Compound, Space group, System, experiment, Theory, Remark, Result
4H-zinc sulfide, -, started as P63mc, "ZnS (phase not stated): Debye temperature = 306 K (298 K, from elastic constants, from room-temperature elastic constants); ZnS (sphalerite, F-43m): transverse speed of sound = 2.56 km/s (mean value for mineral)", PBEsol, -, v_t (polycrystal) 2.861 km/s; elastic-constant Debye temperature T_D 355.4 K
Y-Au-Pb compound YAuPb, F-43m, -, -, LDA, -, heat of formation -0.82 eV/atom
argutite (germanium dioxide), -, -2.4% biaxial strain in the (001) plane, "unstrained GeO2 (P42/mnm): a = 4.396 Å (298 K, X-ray powder diffraction); unstrained GeO2 (argutite, P42/mnm): density = 6.28 g/cm³ (from X-ray cell)", PBEsol, -, a 4.324 Å; c-axis length 2.934 Å; calculated density 6.335 g/cm3; mean nearest-neighbour distance 1.865 Å; distance from germanium to the closest atom in its first coordination shell 1.865 Å; longest center-to-vertex distance in the Ge coordination polyhedron 1.890 Å
4H hexagonal silver, -, started as P63/mmc, -, MACE-MPA-0 (machine-learned potential), -, structural energy difference ΔE relative to the fcc phase 1.01 meV/atom
B2 cobalt aluminide, -, +2% uniaxial strain along [001], -, PBEsol, doubtful, mean Fermi velocity ⟨v_F⟩ 2.909 10⁵ m/s
Ru-Ti compound Ru2Ti3, I4/mmm, -, -, MACE-MPA-0 (machine-learned potential), -, atomic volume 14.9 Å3/atom
zinc-blende AlP, F-43m, -, "thermal conductivity = 90 W/(m K) (zincblende, 298 K)", PET-OMAD-S (machine-learned potential), -, "lattice thermal conductivity at 300 K, averaged over x, y and z 85.29 W/(m·K); mean phonon thermal conductivity κ_ph at 300 K, excluding phonon-isotope scattering 85.29 W/(m·K)"
Al3PN2, I-4m2, -, -, PET-OMat-S (machine-learned potential), -, softest optical mode frequency at q = 0 (negative if unstable) 197.2 1/cm